HgPb3Sn2Te6 in C2/m by GGA-PBEsol => lattice constant a 19.59 Å, lattice constant b 4.471 Å, lattice constant c 8.865 Å, density 8.019 g/cm³, mean distance to the nearest neighbour 3.118 Å, β of the conventional cell 103.2 °
wurtzite GaN in P63mc by r²SCAN => lattice constant a 3.189 Å, lattice constant c 5.194 Å, density 6.080 g/cm³, mean distance to the nearest neighbour 1.949 Å, shortest distance from N to its first shell of neighbours 1.949 Å, longest distance from N to its first shell of neighbours 1.956 Å; vs lab value: a = 3.189, c = 5.186 Å (300 K), density = 6.15 g/cm³ (298 K)
LaY2ZrO in P4/mmm by r²SCAN => lattice constant a 4.733 Å, lattice constant c 5.312 Å, density 5.915 g/cm³, mean distance to the nearest neighbour 2.621 Å
AlNbO4 in F-43m by HSE06 => lattice constant a 8.249 Å, density 2.176 g/cm³, mean distance to the nearest neighbour 1.760 Å
InTaO4 in Cmmm, +1% uniaxial strain along [100] by r²SCAN => lattice constant a 6.833 Å, lattice constant b 6.990 Å, lattice constant c 3.140 Å, density 7.966 g/cm³, mean distance to the nearest neighbour 2.014 Å, shortest distance from Ta to its first shell of neighbours 1.970 Å
AsB5N2P2 in I-4m2, uniaxial strain ε = -1% along [001] by HSE06 => lattice constant a 2.996 Å, lattice constant c 21.05 Å, density 3.849 g/cm³, mean distance to the nearest neighbour 1.790 Å, shortest distance from As to its first shell of neighbours 1.970 Å, longest distance from As to its first shell of neighbours 1.970 Å
Fe7Ga in I4/mmm, (110) biaxial strain, ε = -1.5% by r²SCAN => lattice constant a 4.081 Å, lattice constant c 11.34 Å, density 8.104 g/cm³, mean distance to the nearest neighbour 2.470 Å, shortest distance from Fe to its first shell of neighbours 2.458 Å, longest distance from Fe to its first shell of neighbours 2.940 Å
cubic CdTe, (111) biaxial strain, ε = +1% by r²SCAN => lattice constant a 6.585 Å, density 5.585 g/cm³, mean distance to the nearest neighbour 2.844 Å, shortest distance from Te to its first shell of neighbours 2.844 Å, longest distance from Te to its first shell of neighbours 2.854 Å, strain normal to the (111) plane -0.814 %; vs lab value: unstrained CdTe (F-43m): density = 5.8 g/cm³ (approximate, rounded value); unstrained CdTe (diamond-like, F-43m): a = 6.46 Å
As3BeCdSbSn2 in Cm by r²SCAN => lattice constant a 8.508 Å, lattice constant b 8.516 Å, lattice constant c 7.202 Å, density 5.524 g/cm³, mean distance to the nearest neighbour 2.428 Å, β of the conventional cell 125.6 °
WMo3Se8 in P-6m2, +0.75% uniaxial strain along [11-20] by r2SCAN+D3(BJ) => lattice constant a 3.302 Å, lattice constant c 26.03 Å, density 7.422 g/cm³, mean distance to the nearest neighbour 2.524 Å, shortest distance from Mo to its first shell of neighbours 2.522 Å, longest distance from Mo to its first shell of neighbours 2.529 Å
AuNiSb2 in P-3m1 by r²SCAN => lattice constant a 4.169 Å, lattice constant c 5.411 Å, density 10.18 g/cm³, mean distance to the nearest neighbour 2.662 Å
thortveitite-type O7Sc2Si2, pressure: 6 GPa by r²SCAN => lattice constant a 6.469 Å, lattice constant b 8.382 Å, lattice constant c 4.645 Å, density 3.483 g/cm³, mean distance to the nearest neighbour 1.698 Å, shortest distance from Sc to its first shell of neighbours 2.068 Å; vs lab value: O7Sc2Si2 (C2/m): a = 6.503, b = 8.498, c = 4.682 Å (structure refinement, on the paper's own axes); O7Sc2Si2 (C2/m) at ambient pressure: density = 3.39 g/cm³
Ba2LaTaO6 in C2/m, -1% biaxial strain in the (001) plane by r²SCAN => lattice constant a 10.43 Å, lattice constant b 6.033 Å, lattice constant c 6.187 Å, density 7.153 g/cm³, mean distance to the nearest neighbour 2.181 Å, shortest distance from O to its first shell of neighbours 1.998 Å
AsBi3F4O4 in P1 by r2SCAN+D3(BJ) (remark: doubtful: two programs disagree under rVV10) => lattice constant a 5.509 Å
Al3As3GaSb in Pmm2 by r²SCAN => lattice constant a 4.104 Å, lattice constant b 4.105 Å, lattice constant c 11.59 Å, density 4.228 g/cm³, mean distance to the nearest neighbour 2.495 Å
YAg in Pm-3m by GGA-PBEsol => lattice constant a 3.581 Å, density 7.115 g/cm³, mean distance to the nearest neighbour 3.101 Å, mean distance from Y to its 8 nearest neighbours 3.101 Å; vs lab value: a = 3.619 Å (diffraction)
FrLuSe2 in R-3m, (10-10) biaxial strain, ε = +0.8% by r²SCAN => lattice constant a 4.169 Å, lattice constant c 25.70 Å, density 7.116 g/cm³, mean distance to the nearest neighbour 3.050 Å, shortest distance from Lu to its first shell of neighbours 2.844 Å, longest distance from Lu to its first shell of neighbours 2.857 Å
Mg2O3Zn in I4/mmm, uniaxial strain ε = +0.8% along [001] by r²SCAN => lattice constant a 2.982 Å, lattice constant c 12.76 Å, density 4.739 g/cm³, mean distance to the nearest neighbour 2.109 Å, shortest distance from O to its first shell of neighbours 2.109 Å, longest distance from O to its first shell of neighbours 2.149 Å
CaPb2SnTe4 in P2/m by r²SCAN => lattice constant a 7.924 Å, lattice constant b 4.567 Å, lattice constant c 7.926 Å, density 6.652 g/cm³, mean distance to the nearest neighbour 3.215 Å, β of the conventional cell 109.4 °
Ca2Au2Ga in C2/m by r²SCAN => lattice constant a 7.323 Å, lattice constant b 8.923 Å, lattice constant c 4.378 Å, density 7.859 g/cm³, mean distance to the nearest neighbour 2.848 Å, mean distance from Au to its 10 nearest neighbours 3.001 Å
HgSe2Te3Zn4 in R3m by r²SCAN => lattice constant a 4.258 Å, lattice constant c 52.52 Å, density 6.058 g/cm³, mean distance to the nearest neighbour 2.580 Å, shortest distance from Se to its first shell of neighbours 2.461 Å, longest distance from Se to its first shell of neighbours 2.640 Å
La3Zn2 in I4/mmm by GGA-PBEsol => lattice constant a 3.748 Å, lattice constant c 19.04 Å, density 6.800 g/cm³, mean distance to the nearest neighbour 3.154 Å
CaSe2Y in P4/mmm by r²SCAN => lattice constant a 4.117 Å, lattice constant c 5.830 Å, density 4.822 g/cm³, mean distance to the nearest neighbour 2.911 Å
Mg3STe2 in Cc, (001) biaxial strain, ε = +1.5% by r²SCAN => lattice constant a 7.689 Å, lattice constant b 13.35 Å, lattice constant c 7.479 Å, density 3.308 g/cm³, mean distance to the nearest neighbour 2.592 Å, shortest distance from Mg to its first shell of neighbours 2.495 Å
Cl2Mg in P63mc by r2SCAN+D3(BJ) => lattice constant a 3.608 Å, lattice constant c 11.60 Å, density 2.418 g/cm³, mean distance to the nearest neighbour 2.490 Å; vs lab value: Cl2Mg (hexagonal, R-3m): density = 2.333 g/cm³ (calculated from X-ray cell)
Sn4S6SeTe in R3m by r²SCAN => lattice constant a 7.660 Å, lattice constant c 18.03 Å, density 4.751 g/cm³, mean distance to the nearest neighbour 2.623 Å
LaMnO6Sb in P312 by HSE06 => lattice constant a 5.112 Å, lattice constant c 5.216 Å, density 5.791 g/cm³, mean distance to the nearest neighbour 1.968 Å, shortest distance from La to its first shell of neighbours 2.450 Å, longest distance from La to its first shell of neighbours 2.450 Å
H2LiO3PS in Cm by HSE06 (remark: doubtful: two programs disagree under PBEsol) => lattice constant a 5.936 Å, lattice constant b 6.670 Å
Hf2ZrS3Se3 in P3m1, at 2 GPa by HSE06+D3 => lattice constant a 3.654 Å, lattice constant c 17.64 Å, density 6.361 g/cm³, mean distance to the nearest neighbour 2.584 Å, shortest distance from Hf to its first shell of neighbours 2.536 Å, longest distance from Hf to its first shell of neighbours 2.636 Å
CsNbO6Te in P312 by r²SCAN => lattice constant a 5.325 Å, lattice constant c 6.719 Å, density 4.523 g/cm³, mean distance to the nearest neighbour 2.072 Å
Ca2Ge3O8 in C2/m by r²SCAN => lattice constant a 11.14 Å, lattice constant b 5.880 Å, lattice constant c 4.920 Å, density 4.676 g/cm³, mean distance to the nearest neighbour 1.938 Å, β of the conventional cell 110.2 °
Ga2InP2Sb in Imm2 by HSE06 => lattice constant a 4.092 Å, lattice constant b 4.130 Å, lattice constant c 17.57 Å, density 4.898 g/cm³, mean distance to the nearest neighbour 2.473 Å, shortest distance from Ga to its first shell of neighbours 2.418 Å